Calculated properties

When zinc blende CdSe (+3% biaxial strain in the (111) plane) is calculated with WC, the computed minimum vertical band gap is 0.387 eV. As measured, unstrained CdSe (sphalerite, F-43m) has a band gap of 1.7 eV (300 K, direct). When ScI$_3$ (R-3) is calculated with DD-RSH-CAM, the computed minimum vertical band gap is 4.133 eV. When BaCaLi2Zn2 (P-3m1) is calculated with MS-B86bl, the formation energy is -0.07 eV per atom. We ran r2SCAN+SOC on Nb$_3$CuAu$_2$Zn$_6$ (Cmmm) (-3.6% uniaxial strain along [010]) and found that its electronic density of states near the Fermi level (within about 0.4 eV) is 0.386 states/eV per atom and its uniaxial stress (tension positive) is -2.968 GPa. When WRe$_2$S$_5$Te (P3m1) (on the lattice of WTa2S5Te) is calculated with r2SCAN+D3(BJ), the lowest optical phonon frequency at Γ (imaginary shown as negative) is 17.71 1/cm. We ran vdW-DF3-opt1 on KNaHgTe$_2$ (I-4m2) and found that its mean atomic volume is 32.1 Å³ per atom. When CoBiS (Pmn21) is calculated with DFT-r2SCAN, the mass density is 9.110 g cm⁻³, the mean NN distance is 2.375 Å, the lattice parameter a is 3.689 Å, the lattice constant b is 4.979 Å, the c lattice constant is 5.955 Å and the mean distance between the sulfur site and the 3 closest atoms is 2.333 Å. When Ba2OS (R-3m) is calculated with DFT-r2SCAN, the mean atomic volume is 26.6 Å³ per atom. We ran DFT-r2SCAN on La$_2$PtS (R-3m) (on the lattice of La2PtSe) (remark: without LO-TO splitting) and found that its highest-frequency Γ mode without LO–TO splitting is 185 1/cm. When PdAu$_2$Zn$_2$ (R-3m) (at 3 GPa) is calculated with DFT-r2SCAN, the electronic density of states near the Fermi level (within about 0.2 eV) is 0.207 states/eV per atom. When ordered CuIn$_{0.5}$Ga$_{0.5}$SeS (Fmm2) (-2.25% uniaxial strain along [010]) is calculated with B1WC, the computed minimum vertical band gap is 1.062 eV. Experimentally, CuIn0.5Ga0.5SeS (alloy, I-42d) has a band gap of 1.56 eV (nanostructure, 295 K, optical absorption). When TaIr2Ni (P4/mmm) is calculated with PET-OMat-S (machine-learned potential), the second-order elastic constant C$_{44}$ is 172.7 GPa, the Poisson's ratio (Hill) is 0.273, the longitudinal acoustic velocity (polycrystalline average) is 5.041 km s⁻¹, the transverse wave speed c$_T$ in a polycrystalline solid is 2.815 km s⁻¹ and the elastic Debye temperature θ$_D$ is 384.2 K.